First-principles data

1. Dy4RuTe (100) [Pnma, #62]: r²SCAN vacuum work function 2.86 eV
2. IrTiZn [P63/mmc, #194]: r²SCAN (remark: the magnetic order is undecided) maximum magnetic moment on an individual atom 0.28 μB, μ0M 0.09 T, absolute value of the spin polarization at EF 12 %, E(lowest non-FM order) − E(FM) 2 meV per magnetic atom
3. Al48BTi16 [Fm-3m, #225], spin-restricted: r²SCAN theoretical density 3.42 g/cm3, DOS(EF) 0.559 per eV per atom
4. Mg3SbN [Pm-3m]: HSE06 theoretical band gap 1.41 eV; vs experiment: Mg3SbN (Pm-3m): smallest direct gap 1.3 eV (film, 295 K, optical absorption onset)
5. Y3Sc2Ga3O12 [Ia-3d], interstitial Cu: the study of a defect (r2SCAN, against HSE06's band edges) E_f(defect) at EF = (EV + EC)/2 for the most favorable chemical potentials 3.17 eV, formation energy of interstitial Cu at mid-gap, referenced to elemental Cu 3.17 eV
6. BiIn2Se [I41/amd, #141]: r2SCAN+rVV10 E_f -0.30 eV atom⁻¹
7. In2OTi6 [C2/m, #12]: r²SCAN theoretical density 6.04 g/cm3, ΔE vs. competing phases -27 meV atom⁻¹, crystal binding energy relative to isolated atoms 4.81 eV atom⁻¹, DOS(EF) 0.47 per eV per atom
8. MgZn2Te3 [Cc]: HSE06 E_f -0.75 eV atom⁻¹